First-principles data

r2SCAN+rVV10 predicts that CdPbSe2 [P-6m2] has a lattice constant a of 4.295 Å, a lattice parameter c of 17.33 Å, a volumetric mass density of 5.730 g/cm³ and a nearest-neighbor distance averaged over all atoms of 2.700 Å.

DFT-PBE gives Cu2NiCo [Imm2] (remark: doubtful: it includes the strain energy of another functional's geometry) an E_form of 0.12 eV per atom.

GFN1-xTB (tight binding) gives W2Ti2S3Se5 [P3m1] (remark: without LO-TO splitting) a highest optical phonon frequency at Γ of 403 cm^-1.

PBE0@PBE predicts that Te2P2O9 [Cc] has a computed E_g of 5.85 eV. Experiment gives it a band gap of 4.3 eV.